First-principles data

formula, space group, system, method, V/N [Å³ per atom], observed
VHfO4, Cmmm, -, MACE-MPA-0 (machine-learned potential), 11.6, -
strontium aluminum tantalate (Sr2AlTaO6), C2/m, +3% [010] uniaxial strain, PBE, 12.4, -
cubic potassium hexachlorotellurate(IV), -, -, PBE, 31.2, volume 28.96 Å³/atom (diffraction)
Ni2Pt, I4/mmm, +0.8% [110] uniaxial strain, PET-OMat-S (machine-learned potential), 12.6, -
ordered Ge0.5Si2.5N4, F-43m, -, PET-OMAD-S (machine-learned potential), 8.5, -
MnTiSr2O6, P4/mmm, "P4/mmm site ordering, fraction of unlike pairs = 33%", LDA, 11.0, -
VZn4N4, P-43m, at 2.5 GPa, PBEsol, 11.3, -
hcp nickel, -, -, MACE-MPA-0 (machine-learned potential), 10.9, "Ni (Fm-3m): volume 10.94 Å³/atom (293 K, diffraction)"